RhCo3 (space group P-6m2) was studied in LDA, where its average DOS within approximately ±0.4 eV of the Fermi level equals 1.230 states/eV per atom and its maximum site-projected spin moment equals 1.549 μ_B.
Within PET-OMat-S (machine-learned potential), Y2ScInN4 (space group P2/m) (-2.4% isotropic strain within the (001) plane) is found to have a strain energy of 18.57 meV atom⁻¹ and a mean biaxial stress (tension positive) of -9.457 GPa.
Within PBE+D3(BJ), beta-NaFeO2-type magnesium silicon nitride is found to have a ΔHf of -1.29 eV/atom.
BaSrZr2O6 (space group Pmm2) was studied in GGA-PBE (remark: doubtful: it includes the strain energy of another functional's geometry), where its ΔHf equals -3.26 eV/atom.
Sc2AgSn (space group F-43m) was studied in r²SCAN, where its average DOS within approximately ±0.2 eV of the Fermi level equals 1.565 states/eV per atom and its average Fermi velocity equals 1.592 10⁵ m/s.
Within LDA, ordered Ta0.5Nb0.5 (space group Cmmm) is found to have a density of 13.25 g cm⁻³, an average distance from each atom to its closest neighbor of 2.809 Å, an a of 3.239 Å, a unit-cell parameter b of 4.618 Å, a c of 4.590 Å and an average distance from the Nb site to its 8 nearest neighbors of 2.815 Å.
Within TPSS, PtAg (space group Pm-3m) is found to have a ΔHf of 0.17 eV/atom.
SrHfO3 (space group P4/mbm) (-1.5% biaxial strain in the (110) plane) was studied in PET-OMAD-S (machine-learned potential), where its average volume per atom equals 13.2 Å^3/atom.
Ru3Rh2 (space group C2/m) (shear strain of +6.75% between the [001] and [010] directions) was studied in GGA-PBEsol, where its calculated VBM–CBM gap equals 0.00 eV.
When AgCl (Fm-3m) is measured, the highest zone-centre phonon is 105 cm⁻¹ (290 K, far-infrared reflection). Within r²SCAN+D4, rock salt silver chloride (remark: without LO-TO splitting) is found to have a highest-frequency Γ mode without LO–TO splitting of 122 1/cm.
LiZr4N4Cl4 (space group R-3m) (-0.75% isotropic strain within the (0001) plane) was studied in PBE+D3(BJ), where its out-of-plane strain ε⊥ for the (0001) orientation equals 0.517 %.
A freestanding sheet of zirconium disulfide (ZrS2) (uniaxial strain εxx = +1%, x ∥ shortest lattice vector) was studied in LDA, where its electron affinity equals 5.52 eV.